DFT results

As measured, CuS2 (Pa-3) has a density of 4.24 g/cm³ (pyrite type). r²SCAN predicts that pyrite-type CuS2 has a density of 4.38 g/cm³, an energy above competing phases of 10 meV/atom, a cohesive energy of 3.45 eV/atom and a states at Fermi level of 0.48 per eV per atom.
HSEsol gives Ba4P2O (space group P21/c) a computed band gap of 1.5 eV.
AMSET (on r²SCAN's bands) predicts that GeS2 (space group R-3m) has a mobility of electrons in the photodiode of 88.7 cm²/(V s) and a mobility of holes in the photodiode of 69.3 cm²/(V s).
In the lab, ScPO4 (I41/amd) shows a volume of 10.43 Å³/atom (diffraction). r²SCAN+U gives ScPO4 (space group Cmcm) a volume of 12 Å³/atom.
r²SCAN+rVV10 gives ScTi3As2 (space group I4mm) a shear modulus of 76 GPa and a Young's modulus of 190 GPa.
r²SCAN predicts that NbNiSi2 (space group P4/nmm) (remark: the magnetic order is undecided) has a largest atomic moment of 0.43 μB, a magnetisation of 0.00 T, a size of the spin polarisation at Fermi level of 0.00 % and a lead of parallel spins over the best other order of -2 meV per magnetic atom.
r²SCAN+rVV10 predicts that Cs2SnSe3 (space group C2/m) has a lattice thermal conductivity in its best direction at 300 K by the Boltzmann equation in r2SCAN of 0.48 W/(m K).
r²SCAN+U with the gap of HSE06, with independent particles predicts that SrCu2O3 (space group Cmmm) has a film's extinction coefficient k at 248 nm of 0.77 and a film's refractive index n at 248 nm of 1.97.
r²SCAN+rVV10 predicts that BiInTe (space group Pbam) has a magnetic moment of 0.0 μB/atom.
r²SCAN+U, Reuss's bound at 300 K predicts that BaMn2O(PO4)2 (space group C2) has a Reuss bulk modulus at 300 K by r2SCAN+U of 55.9 GPa.
r²SCAN predicts that YCo2SiC (space group Cmcm) has a magnetic moment of 0.0 μB/atom.
r²SCAN+D4 gives the (11-20) surface plane of BiSb (space group R3m) a surface energy of 0.6 J/m2.